First-principles data

r2SCAN+D4 predicts that SrBiO2I (Cmcm) (+1% biaxial strain in the (010) plane) has an elastic strain energy of 1.677 meV/atom and a mean in-plane stress (negative in compression) of 1.160 GPa.

Stillinger-Weber (force field) gives HgCd4Se5 (P3m1) ((0001) biaxial strain, ε = +1.2%) an elastic strain energy of 2.648 meV/atom and a mean in-plane stress (negative in compression) of 1.254 GPa.

r2SCAN predicts that SnSiGe2 (P3m1) (-2.4% axial strain in the [11-20] direction) has a volume per atom of 24.6 Å³ per atom.

PBE+D3(BJ) gives Mo2W2S7Se (P3m1) (biaxially strained by +2% in the (0001) plane, cell otherwise fixed) a calculated minimum direct band gap of 0.822 eV.

PBEsol gives CsNbWO6 (Imma) (+4.5% biaxial strain in the (100) plane) a calculated minimum direct band gap of 2.816 eV.

WC gives Ni4Rh (R-3m) an electronic density of states near the Fermi level (within about 0.2 eV) of 1.632 states/eV per atom, a spin polarisation near the Fermi level of -56.04 % and a maximum atom-resolved spin moment of 0.763 Bohr magnetons.

AM05 gives 3R-NbSe2 ((0001) biaxial strain, ε = -1.5%) an electronic density of states near the Fermi level (within about 0.2 eV) of 0.820 states/eV per atom and an average electron speed at the Fermi level of 2.720 10⁵ m/s.

LDA predicts that GaInSc2O6 (P-3m1) has a hole effective mass (harmonic mean over directions) of 0.726 mₑ.

PET-OMat-S (machine-learned potential) gives Cu3Ni (Cmmm) an enthalpy of formation of 0.01 eV/atom.

PBE gives wurtzite InSb (P63mc) (+3% biaxial strain in the (11-20) plane) a unit-cell parameter a of 4.766 Å, a lattice parameter c of 7.934 Å, a ρ of 5.159 g/cm³, an avg. NN distance r_NN of 2.896 Å, a shortest Sb nearest-neighbour distance of 2.896 Å and a largest Sb–ligand distance in the first coordination shell of 2.945 Å. As measured, InSb (P63mc) has a = 4.571, c = 7.522 Å (nanostructure, X-ray diffraction). As measured, unstrained InSb (cubic, F-43m) has a density of 5.775 g/cm³ (300 K).

MACE-MPA-0 (machine-learned potential) predicts that AlIn4P2Sb3 (R3m) (biaxially strained by +2.25% in the (0001) plane, cell otherwise fixed) has an elastic strain energy of 10.21 meV/atom and a mean in-plane stress (negative in compression) of 2.276 GPa.

PBEsol gives O3-NaCrO2 (R-3m) (remark: not the ground state) a hole effective mass (harmonic mean over directions) of 3.924 mₑ and a maximum atom-resolved spin moment of 2.827 Bohr magnetons.

PBEsol predicts that Ge5S2Se2Te (R-3m) has a volume per atom of 21.3 Å³ per atom.

PBEsol gives Pd6AlBBi (P-6) (-3.6% axial strain in the [0001] direction) a calculated bandgap energy of 0.00 eV.

PBEsol gives Li5PS4Cl2 (Amm2) (remark: without LO-TO splitting) a maximum zone-center phonon frequency (no LO-TO splitting) of 541 cm⁻¹.

GLLB-SC predicts that ZrHf3S8 (C2/m) has a hole effective mass (harmonic mean over directions) of 0.724 mₑ.

GLLB-SC predicts that BiBr3 (P6322) has a hole effective mass (harmonic mean over directions) of 1.815 mₑ.

PBE0@PBE gives CdF2 (P6222) a calculated minimum direct band gap of 6.581 eV. Experimentally, CdF2 (Fm-3m) has a smallest direct gap of 8.4 eV.

HSE06@PBE predicts that Mo2SSe3 (P-6m2) ((0001) biaxial strain, ε = -0.5%) has a calculated minimum direct band gap of 1.573 eV.

RPBE gives cubic BaZrO3 (Pm-3m) (+1% uniaxial strain along [111]) a volume per atom of 15.6 Å³ per atom. When unstrained BaZrO3 (Pm-3m) is measured, the volume is 14.73 Å³/atom (diffraction).

PBE predicts that hexagonal MoP has a unit-cell parameter a of 3.241 Å, a lattice parameter c of 3.195 Å, a ρ of 7.251 g/cm³, an avg. NN distance r_NN of 2.460 Å, a shortest P nearest-neighbour distance of 2.460 Å and a largest P–ligand distance in the first coordination shell of 2.460 Å. In experiments on it, a = 3.23 Å (hP2) and the density is 7.34 g/cm³ (hexagonal, 298 K).

EAM (force field) predicts that NiPdCo5 (Cm) ((001) biaxial strain, ε = -2%) has a volume per atom of 11.6 Å³ per atom.

PBE0 predicts that TiMg4SiO8 (F-43m) has a calculated minimum direct band gap of 7.305 eV.

PBEsol gives Au7V (Fm-3m) a ρ of 17.66 g/cm³, an avg. NN distance r_NN of 2.875 Å, a unit-cell parameter a of 8.132 Å and a mean bond length between the V site and its 12 nearest neighbours of 2.875 Å.

r2SCAN predicts that MoGeSi (I4mm) (+0.75% uniaxial strain along [001]) has an electronic density of states near the Fermi level (within about 0.2 eV) of 0.094 states/eV per atom.

r2SCAN gives Bi2Cu2SbNCl2 (R3m) (P = 1.5 GPa) an electronic density of states near the Fermi level (within about 0.2 eV) of 0.475 states/eV per atom.

vdW-DF-C09 predicts that ZrHfN2 (P-6m2) (+2.4% axial strain in the [0001] direction) has an electronic density of states near the Fermi level (within about 0.2 eV) of 0.312 states/eV per atom, an elastic strain energy of 10.96 meV/atom and a uniaxial stress (tension positive) of 11.60 GPa.

PBE gives Cr3V3B (Fd-3m) a volume per atom of 12.0 Å³ per atom.

PBE+D3(BJ) gives Se (P3121) a bulk modulus B of 29 GPa. In experiments on it, the bulk modulus is 9.1 GPa (hexagonal, 298 K).

r2SCAN gives AuNa3 (Fm-3m) a lowest Γ-point phonon frequency excluding acoustic modes (imaginary reported as negative) of 68.79 cm⁻¹.

rigid-ion Morse (force field) gives Ti2SrBaO6 (Cm) (under +1.8% shear between [100] and [010]) (remark: doubtful) an elastic strain energy of 0.680 meV/atom and a shear stress σ_s of 0.972 GPa.

r2SCAN predicts that TaGaBa2O6 (P4/mmm) (biaxially strained by +2.4% in the (100) plane, cell otherwise fixed) has an elastic strain energy of 16.31 meV/atom and a mean in-plane stress (negative in compression) of 7.661 GPa.